First-principles data

When MgZn4Se5 [R3m] is calculated with PET-MAD-S 1.6 (machine-learned potential), the mean atomic volume is 23.4 Å^3/atom.
Experimentally, Lu2Si2O7 (C2/m) has a volume of 12.51 Å³/atom (293 K, diffraction). We ran DFT-r2SCAN on Lu2Si2O7 [Fd-3m] and found that its mean atomic volume is 9.8 Å^3/atom.
When Ni2AlGa [P4/mmm] is calculated with PET-OMat-S (machine-learned potential), the mean atomic volume is 12.2 Å^3/atom.
We ran DFT (LDA) on orthorhombic BiSbS₂O₂ [Cmcm, #63] and found that its mean atomic volume is 17.7 Å^3/atom.
When monoclinic Zn₇Se₂S₄Te [Cm, #8] is calculated with PET-OMAD-S (machine-learned potential), the mean atomic volume is 21.2 Å^3/atom.
When orthorhombic Zr₂VWCo₂Si₄ [C222, #21] is calculated with r²SCAN+rVV10, the mean atomic volume is 14.9 Å^3/atom.
When hexagonal CsLuSe₂ [P6₃/mmc, #194] is calculated with rMS-RPBEl, the mean atomic volume is 32.5 Å^3/atom.
When hexagonal HfTa₂Nb₃N₆ [P6̄m2, #187] is calculated with DFT-HSE06, the mean atomic volume is 10.6 Å^3/atom.
When Nb3B2 [P4/mbm] is calculated with DFT-r2SCAN, the mean atomic volume is 12.7 Å^3/atom.
When trigonal ScGeTe₃ [P3̄1m, #162] is calculated with SCAN+rVV10, the mean atomic volume is 31.2 Å^3/atom.
When trigonal CaLa₂Te₃ [P3̄m1, #164] is calculated with DFT-HSE06, the mean atomic volume is 33.4 Å^3/atom.
We ran PET-OMat-S (machine-learned potential) on orthorhombic Zr₃MoW₂Si₃ [Amm2, #38] and found that its mean atomic volume is 16.9 Å^3/atom.